DFT results

crystal & space group & system & method & result & experiment \\
\hline
VAs (vanadium monoarsenide) & Cmcm & - & r²SCAN & density 6.39 g cm⁻³; E_compound − E_competing phases -101 meV atom⁻¹; atomisation energy per atom 4.43 eV per atom; DOS(EF) 0.29 per eV per atom & VAs (Pnma): density 6.28 g/cm³ \\
Ba2CrRuO6 & R-3m & - & r²SCAN & max. atomic moment 2.13 μ_B; magnetisation μ0M 0.00 T & - \\
radium lead telluride Ra₄PbTe₅ & I4/mmm & - & r2SCAN+rVV10 & net magnetization 0.0 μB/atom & - \\
BaSrO2 & P63/mmc & - & GGA-PBE & formation energy from the elements -2.5 eV per atom & - \\
Sr₂CuO₃ (distrontium copper trioxide) & Immm & - & GGA-PBE & theoretical smallest direct band-gap energy Eg,dir 0.39 eV & band gap 1.5 eV (single-chain cuprate) \\
Y₂Co₁₅Zn₂ intermetallic & R3̄m & double counting: fixed, kelvin: 600 & PBEsol+DMFT at 600 K with a fixed double counting & DMFT magnetic-ion character of the band-edge states (lesser of the two edge values, 0 if there is no gap or a broad band defines it) 0.0 % & - \\
niobium nickel arsenide NbNiAs₂ & Pnma & - & GGA-PBE & volume 16 Å3/atom & volume 15.42 Å³/atom (diffraction) \\
cesium yttrium zinc sulfide CsYZnS₃ & Cmcm & - & r²SCAN & formation energy from the elements -1.8 eV per atom & - \\